DFT results

We ran MACE-MPA-0 (machine-learned potential) on CoSi (P63/mmc) (started as wurtzite) and found that its volume is 14.9 Å³ per atom.
We ran r2SCAN meta-GGA on Ga3N2As (P3m1) (-0.5% biaxial strain in the (0001) plane) and found that its volume is 14.7 Å³ per atom.
When Cs2LiNi3F12 (#12) is calculated with PBE+U, the volume is 14.7 Å³ per atom.
We ran PET-OMat-S (machine-learned potential) on W2MoSi6 (#71) and found that its volume is 13.6 Å³ per atom.
When CdSnO2 (#99) (pressure: 3 GPa) is calculated with PBE+D3(BJ), the volume is 15.7 Å³ per atom.
When T′-Nd2CuO4 (I4/mmm) is calculated with DFT (PBE), the volume is 13.4 Å³ per atom. In experiments on Nd2CuO4 (I4/mmm), the volume is 13.45 Å³/atom (20 K, diffraction).
When rhombohedral BaTiO3 (#160) is calculated with DFT-LDA, the volume is 12.5 Å³ per atom. In experiments on it, the volume is 12.85 Å³/atom (diffraction).
We ran rev-vdW-DF2 on 3R-MoSe2 (+1% biaxial strain parallel to (0001)) and found that its volume is 20.7 Å³ per atom.
When EuGa4 (#139) (+3% biaxial strain parallel to (001)) is calculated with DFT (PBE), the volume is 21.6 Å³ per atom. Experiment gives unstrained EuGa4 (I4/mmm) a volume of 20.94 Å³/atom (diffraction).
When La2ScAlO6 (#123) (pressure: 3 GPa) is calculated with DFT (PBE), the volume is 12.2 Å³ per atom.
When Ag2PdPbO4 (I-4m2) is calculated with DFT (PBEsol), the volume is 13.4 Å³ per atom.
When SnGe5Si2 (#160) (pressure: 4.5 GPa) is calculated with PET-OMat-S (machine-learned potential), the volume is 22.9 Å³ per atom.
We ran MACE-MPA-0 (machine-learned potential) on Sr3NbTi2O9 (P4/mmm) (-1.5% biaxial strain in the (001) plane) and found that its volume is 12.5 Å³ per atom.
When LaScO3 (#167) (pressure: 2 GPa) is calculated with r2SCAN meta-GGA, the volume is 13.2 Å³ per atom. In the lab, LaScO3 (Pnma) at ambient pressure shows a volume of 13.31 Å³/atom (diffraction).
We ran PBE+U on NaLi3Cr2O6 (#13) and found that its volume is 9.4 Å³ per atom.
We ran DFT (PBEsol) on TiAl2 (#225) and found that its volume is 19.6 Å³ per atom. Experimentally, TiAl2 (Cmmm) has a volume of 16.09 Å³/atom (diffraction).